* Sr₂HgAsSb (Cmc2₁, No. 36), +1% biaxial strain in the (001) plane: r2SCAN meta-GGA average volume per atom 31.8 Å³ per atom
* RhNi6Ag (P4/mmm): GGA-PBEsol average volume per atom 11.6 Å³ per atom
* Ag₅S₂Cl (C2/m, No. 12): PET-OMat-S (machine-learned potential) average volume per atom 21.2 Å³ per atom
* Ruddlesden–Popper Sr₃Ru₂O₇ (I4/mmm, No. 139): GGA-PBEsol (remark: doubtful: the run may have ended in a false, metastable or unconverged electronic or spin state) average volume per atom 12.9 Å³ per atom; vs measured: volume 12.96 Å³/atom (diffraction)
* Si₅Ge₄Sn (Imm2, No. 44), +1.2% uniaxial strain along [001]: r2SCAN meta-GGA average volume per atom 22.6 Å³ per atom
* chloranil (C₆Cl₄O₂): rVV10 average volume per atom 16.3 Å³ per atom; vs measured: volume 17.01 Å³/atom (100 K, diffraction)
* LaGa₂ (P6/mmm, No. 191), -2% uniaxial strain along [1-100]: PET-OMat-S (machine-learned potential) average volume per atom 23.9 Å³ per atom; vs measured: unstrained LaGa2 (P6/mmm): volume 23.79 Å³/atom (diffraction)
* Pb4Zn3Se7 (R3m): GGA-PBEsol average volume per atom 23.7 Å³ per atom
* Sb₃AsS₃ (R3̄m, No. 166): rev-vdW-DF2 average volume per atom 24.9 Å³ per atom
* Ti₆NiAl (Pm3̄, No. 200), -1% biaxial strain in the (001) plane: r2SCAN+rVV10 average volume per atom 15.4 Å³ per atom
* BiI2 (C2/m): r2SCAN+D3(BJ) average volume per atom 41.8 Å³ per atom
* Sb₂GaPAs₂ (Imm2, No. 44): r2SCAN meta-GGA (remark: doubtful: it relaxed to a cell whose proportions differ from the given one's by over 8%) average volume per atom 28.2 Å³ per atom
* alpha-ThSi2-type LaSi2 (I41/amd): TM average volume per atom 21.0 Å³ per atom
* NaAlSi (P4/nmm, No. 129): GGA-PBEsol average volume per atom 20.5 Å³ per atom; vs measured: volume 21.03 Å³/atom (diffraction)
* SnZn₇S₇Se (P3m1, No. 156): PBEsol+D3(BJ) average volume per atom 20.0 Å³ per atom
* ScFeNiGe₂ (I4̄m2, No. 119): GGA-PBEsol average volume per atom 14.5 Å³ per atom